compound & symmetry & system & theory & remark & result & experiment \\
\hline
CaSrSn$_{2}$O$_{6}$ & P4/mmm & - & HSE06@PBE & - & calculated energy band gap 3.3 eV & - \\
AuGaS2 & P-6m2 & - & PBE+D3(BJ) & - & density of states N(E) averaged over approximately E$_{F}$ ± 0.4 eV 0.428 states/eV per atom & - \\
bismuth telluride & R-3m & - & PET-OMAD-S+D3(BJ) (machine-learned potential) & - & lowest ω$_{opt}$(Γ) (< 0 if imaginary) 45.60 cm^-1 & - \\
V$_{3}$PtB$_{3}$ & Cmcm & - & PBE & - & magnetic moment per atom 0.0 Bohr magnetons per atom & - \\
Mg$_{3}$ZnSi$_{4}$P$_{8}$ & P1 & - & PBEsol & - & calculated lowest direct band-gap energy E$_{dir}$ 1.531 eV & - \\
zinc-blende ZnSe & F-43m & +1% (111) biaxial strain & WC & - & calculated energy band gap 1.1 eV & unstrained ZnSe (cubic, F-43m): band gap = 2.67 eV (300 K) \\
Fe$_{4}$Ni & Fmmm & +1% (001) biaxial strain & EAM (force field) & - & E$_{strain}$ 2.198 meV per atom; mean in-plane stress σ$_{∥}$ (positive = tensile) 2.950 GPa & - \\
AlIn$_{3}$Sb$_{2}$Bi$_{2}$ & Fmm2 & -2% uniaxial deformation along [010] & PBE & - & atomic volume 30 A^3/atom & - \\
RbKCd2F6 & Fm-3m & - & HSE06@PBE & - & calculated lowest direct band-gap energy E$_{dir}$ 4.989 eV & - \\
westerveldite (iron arsenide) & - & (001) plane strained biaxially by +3%, remaining dimensions unchanged & PET-OMat-S (machine-learned potential) & - & E$_{strain}$ 21.54 meV per atom; mean in-plane stress σ$_{∥}$ (positive = tensile) 7.440 GPa & - \\
Cd$_{4}$HgS$_{2}$Te$_{3}$ & Cm & - & Stillinger-Weber (force field) & - & atomic volume 30 A^3/atom & - \\
Bi4S3Te3 & R3m & +2% uniaxial strain along [1-100] & LDA & - & calculated lowest direct band-gap energy E$_{dir}$ 0.246 eV & unstrained Bi2Te1.5S1.5 (alloy, R-3m): band gap = 0.2 eV (ARPES at 10-80 K) \\
rock-salt erbium arsenide & - & - & MACE-MPA-0 (machine-learned potential) & not the ground state & atomic volume 24 A^3/atom & volume = 23.54 Å³/atom (diffraction) \\
Re$_{2}$SSe$_{3}$ & P-3m1 & - & r2SCAN+D3(BJ) & doubtful: it relaxed to a cell whose proportions differ from the given one's by over 8% & atomic volume 20 A^3/atom & - \\
BN & - & sheet, +2.4% biaxial strain in its plane & Tersoff (force field) & - & E$_{strain}$ 33.02 meV per atom; mean normal membrane stress (tension positive) 7.705 N/m & - \\
CuGaSi & P4/nmm & -4.5% (001) biaxial strain & PET-MAD-S 1.6 (machine-learned potential) & - & E$_{strain}$ 15.89 meV per atom; mean in-plane stress σ$_{∥}$ (positive = tensile) -3.566 GPa & - \\